r2SCAN meta-GGA predicts that orthorhombic LiHf24Si15 (Imm2) has a computed energy gap of 0.00 eV.
r2SCAN+rVV10 predicts that orthorhombic AgNO2 (Imm2) has a computed energy gap of 1.35 eV.
an optimally tuned hybrid with spin-orbit coupling predicts that hexagonal InGaTeSe (P-6m2) has a computed energy gap of 1.17 eV.
G0W0 with spin-orbit coupling predicts that rhombohedral ScInSe2 (R-3m) has a computed energy gap of 0.88 eV.
r2SCAN+rVV10 gives hexagonal BaCu2Zn3 (P6/mmm) a computed energy gap of 0.00 eV.
As measured, ZnInGaO4 (R-3m) has a band gap of 3.5 eV (single crystal). G0W0 from HSE06 with spin-orbit coupling predicts that rhombohedral ZnInGaO4 (R3m) (start: HSE06) has a computed energy gap of 3.91 eV.
r2SCAN meta-GGA predicts that Ti3WRh2 (P-3m1) has a computed energy gap of 0.00 eV.
In experiments on As2S3 (amorphous), the optical gap is 2.32 eV (300 K, liquid quenched). HSE06+D3 predicts that As2S3 (Pnma) has a computed energy gap of 1.78 eV.
Experimentally, As2Se3 (amorphous) has an optical gap of 1.76 eV (Tauc plot). HSE06+D3 gives orthorhombic As2Se3 (Pnma) a computed energy gap of 1.19 eV.
In experiments on ZnO0.5S0.5 (alloy), the band gap is 2.6 eV (film). DD-r2SCANH with spin-orbit coupling gives tetragonal Zn2OS (I-42d) a computed energy gap of 3.14 eV.
HSE06 hybrid DFT gives orthorhombic La3SbTe2 (Immm) a computed energy gap of 0.00 eV.
HSE06 hybrid DFT predicts that Mg2NbN3 (C2/m) has a computed energy gap of 1.78 eV.
DD-RSH-CAM with spin-orbit coupling predicts that Mg2Cd3Se5 (I-4m2) has a computed energy gap of 2.73 eV.
HSE06 hybrid DFT gives monoclinic Y24Al7RuO48 (Cm) a computed energy gap of 2.52 eV.
DD-r2SCANH with spin-orbit coupling gives monoclinic Na3GaS3 (P2_1/c) a computed energy gap of 5.17 eV.
HSE06 hybrid DFT predicts that GaTiSbO6 (P42nm) has a computed energy gap of 3.43 eV.
When YBiO3 (defective fluorite-type cubic, Fm-3m) is measured, the smallest direct gap is 3.6 eV (film, spectroscopic ellipsometry and optical transmission). r2SCAN meta-GGA predicts that monoclinic YBiO3 (Cc) has a computed energy gap of 3.60 eV.
HSE06 hybrid DFT predicts that triclinic Ba11W4O23 (P1) has a computed energy gap of 4.59 eV.
When PbO (Pbcm) is measured, the band gap is 2.8 eV (massicot). HSE06 hybrid DFT predicts that β-PbO (Pbcm) has a computed energy gap of 2.93 eV.
r2SCAN+rVV10 gives Zn4TeSe3 (R3m) a computed energy gap of 0.98 eV.
r2SCAN meta-GGA gives orthorhombic Zr3TiTa8N16 (Amm2) (spin polarization neglected) a computed energy gap of 0.00 eV.
HSE06 hybrid DFT predicts that cristobalite-type BAsO4 has a computed energy gap of 6.85 eV.
r2SCAN+rVV10 predicts that orthorhombic LaIn5 (Immm) has a computed energy gap of 0.00 eV.
r2SCAN meta-GGA predicts that orthorhombic Sr3PdSb2 (Pnma) has a computed energy gap of 0.37 eV.
r2SCANh gives monoclinic YCu8Ga7O16 (C2/m) (spin polarization neglected) a computed energy gap of 2.20 eV.
B3LYP predicts that thortveitite-type In2Si2O7 has a computed energy gap of 4.82 eV.
r2SCAN meta-GGA gives tetragonal Ni5GaAl2 (I4/mmm) a computed energy gap of 0.00 eV.
In experiments on BaAl2O4 (P63), the optical gap is 6.5 eV (roughly, at 10 K, by ultraviolet excitation spectroscopy, on a powder). HSE06 hybrid DFT predicts that hexagonal BaAl2O4 (P6_3) has a computed energy gap of 5.80 eV.
HSE06 hybrid DFT gives monoclinic Ba2Bi2O5 (P2_1/m) a computed energy gap of 3.27 eV.
r2SCAN meta-GGA predicts that tetragonal Y4AsS3 (I4/mmm) has a computed energy gap of 0.00 eV.
GW (G0W0 from r2SCAN) gives orthorhombic Lu3TaO7 (C222_1) (start: r²SCAN) a computed energy gap of 5.70 eV.
HSE06 hybrid DFT predicts that rhombohedral Pb2TeS (R-3m) has a computed energy gap of 1.01 eV.